MACE-MPA-0 (machine-learned potential) gives Ti2PtAu [Cmmm] an enthalpy of formation of -0.61 eV atom⁻¹.
HSE06 gives Hf6NiSb2 [P-62m, hexagonal] an enthalpy of formation of -0.57 eV atom⁻¹.
r²SCAN+D3(BJ) predicts that ScAl2GaN4 [Pmm2, orthorhombic] (remark: doubtful: it includes the strain energy of another functional's geometry) has an enthalpy of formation of -1.41 eV atom⁻¹.
HSE06 gives Y8Si5C [I-4, tetragonal] an enthalpy of formation of -0.71 eV atom⁻¹.
SevenNet-l3i5 (machine-learned potential) predicts that Pt3Zn [P4/mmm, tetragonal] has an enthalpy of formation of -0.28 eV atom⁻¹.
MS2 gives PbCd3TeSSe2 [Cm] (remark: doubtful: it includes the strain energy of another functional's geometry) an enthalpy of formation of -0.45 eV atom⁻¹.
MACE-MPA-0 (machine-learned potential) predicts that MgAu2Al [P4/mmm, tetragonal] has an enthalpy of formation of -0.47 eV atom⁻¹.
PBEsol predicts that PtCu3 [Cmmm, orthorhombic] has an enthalpy of formation of -0.11 eV atom⁻¹. When PtCu3 (Pm-3m) is measured, the formation enthalpy is -43.19 kJ/mol (powder, direct synthesis calorimetry).
HSE06 gives Hf2ZrTiN4 [P3m1, trigonal] (remark: doubtful: it includes the strain energy of another functional's geometry) an enthalpy of formation of -1.72 eV atom⁻¹.
optB86b-vdW predicts that ZrPdP [P-62m, hexagonal] (remark: doubtful: it includes the strain energy of another functional's geometry) has an enthalpy of formation of -1.11 eV atom⁻¹.
MACE-MPA-0 (machine-learned potential) gives Pb2Si3C4Ge [I-4m2, tetragonal] (remark: doubtful: it relaxed to a cell whose proportions differ from the given one's by over 8%) an enthalpy of formation of 0.59 eV atom⁻¹.
PBEsol predicts that TiCu3Zn4 [P4/mmm, tetragonal] has an enthalpy of formation of -0.11 eV atom⁻¹.
PBEsol gives RbNa2H3 [Immm, orthorhombic] an enthalpy of formation of -0.19 eV atom⁻¹.
HSE06 predicts that Ba2BiNbO6 [C2/m] (remark: doubtful: it includes the strain energy of another functional's geometry) has an enthalpy of formation of -2.56 eV atom⁻¹.
MACE-MPA-0 (machine-learned potential) gives LuInSi2O7 [C2, monoclinic] an enthalpy of formation of -2.93 eV atom⁻¹.
PBEsol predicts that AlB3NAs3 [Pm, monoclinic] has an enthalpy of formation of 0.19 eV atom⁻¹.
mBEEF gives P2Se [P2_1/m, monoclinic] (remark: doubtful: it includes the strain energy of another functional's geometry) an enthalpy of formation of 0.06 eV atom⁻¹.
LDA predicts that ditantalum silicide [P6_3/mmc, hexagonal] has an enthalpy of formation of -0.25 eV atom⁻¹. When Ta2Si (I4/mcm) is measured, the formation enthalpy is -126 kJ/mol (298 K).
PET-MAD-S 1.6 (machine-learned potential) predicts that CaN6 [Fddd] has an enthalpy of formation of -0.25 eV atom⁻¹. Experiment gives it a formation enthalpy of 3.5 kcal/mol, or 0.0217 eV/atom (298 K).
MACE-MPA-0 (machine-learned potential) gives CsRbK2CdAs2 [R3m] an enthalpy of formation of -0.40 eV atom⁻¹.
PET-MAD-S 1.6 (machine-learned potential) predicts that zinc tin antimonide [R3m, rhombohedral] has an enthalpy of formation of -0.09 eV atom⁻¹.
PBEsol predicts that HgZnSn2Bi4 [I-4, tetragonal] has an enthalpy of formation of 0.13 eV atom⁻¹.
PBEsol gives PtSiP2 [P-4m2] an enthalpy of formation of -0.35 eV atom⁻¹.
HSE06 predicts that LaCo2NiCu2 [Cccm, orthorhombic] (remark: doubtful: it includes the strain energy of another functional's geometry) has an enthalpy of formation of -0.20 eV atom⁻¹.